DFT results

S2Se2TaW (space group P3m1), Sb_W center, site fraction 1/4 by r2SCAN+D3(BJ) → average DOS within approximately ±0.4 eV of the Fermi level 0.418 states/eV per atom
strontium zirconate (space group Imma) by PBEsol → cell volume per atom 13.8 Å3/atom [expt.: SrZrO3 (Pnma): volume 13.79 Å³/atom (diffraction)]
(1 0 1) AlPb2Zr5 surface (space group I4/mcm), t_film = 4.9 Å by HSE06 → computed band gap Eg 0.00 eV
Ti3MoPt (space group Cmcm), (001) surface, 6.6 Å film by LDA → computed band gap Eg 0.00 eV
(1 0 0) Pb4Se5Sn surface (space group C2/m), t_film = 12.4 Å by r²SCAN → ionisation energy 4.71 eV
Al4NPAs2 (space group I-42m) by r²SCAN → B0 102 GPa
Co2Cu3Zr3 (space group P-62m) by PBEsol → computed band gap Eg 0.00 eV
Ge2Mn3 (space group R-3m) by r²SCAN (remark: doubtful; without LO-TO splitting) → maximum zone-center phonon frequency (no LO-TO splitting) 333 cm-1
Bi3SbSc2Te9 (space group P1), Sb_Bi^0 center (site 3 of 3), supercell size: 30 atoms, reference: pure elements by rVV10 → energy of formation 0.22 eV
SrPb2Te3 (space group P-3m1) by SOGGA → computed smallest valence-to-conduction band gap at the same k-point 1.077 eV
alpha-thorium tetrachloride by r2SCAN+SOC → cell volume per atom 27.3 Å3/atom [expt.: ThCl4 (I41/amd): volume 26.88 Å³/atom (diffraction)]
BaFIrSb (space group P4/nmm) by PBEsol → cell volume per atom 21.9 Å3/atom